Computed values

crystal, space group, system, theory, remark, result, expt.
BeCu2GeS4, No. 121, -, r2SCAN+rVV10, -, cell volume per atom 17.0 Å³ per atom, -
CoB, Cmcm, -, r2SCAN meta-GGA, -, cell volume per atom 7.6 Å³ per atom, CoB (Pnma): volume = 7.86 Å³/atom (diffraction)
ordered In0.5Ga0.5As0.5P0.5, No. 115, -1.5% uniaxial deformation along [001], HISS, without LO-TO splitting, top zone-centre optical mode 366 1/cm, -
ordered Mg0.5Zn0.5Se0.25S0.75, No. 5, -, r2SCAN meta-GGA, without LO-TO splitting, top zone-centre optical mode 350 1/cm, -
lithium manganese chloride LiMnCl6, No. 12, -, HISS, -, calculated E_gap 1.53 eV, -
wurtzite ZnO, P63mc, +2.25% shear strain between [0001] and [1-100], Tersoff (force field), -, strain energy 0.800 meV atom⁻¹; σ_shear 0.933 GPa, -
Sr2CoO2Cl2, No. 139, -, HSE06 hybrid DFT, -, maximum spin magnetic moment on a single atom 2.643 μB, -
MgTiIrZn intermetallic, No. 216, -, r2SCAN meta-GGA, -, cell volume per atom 15.1 Å³ per atom, -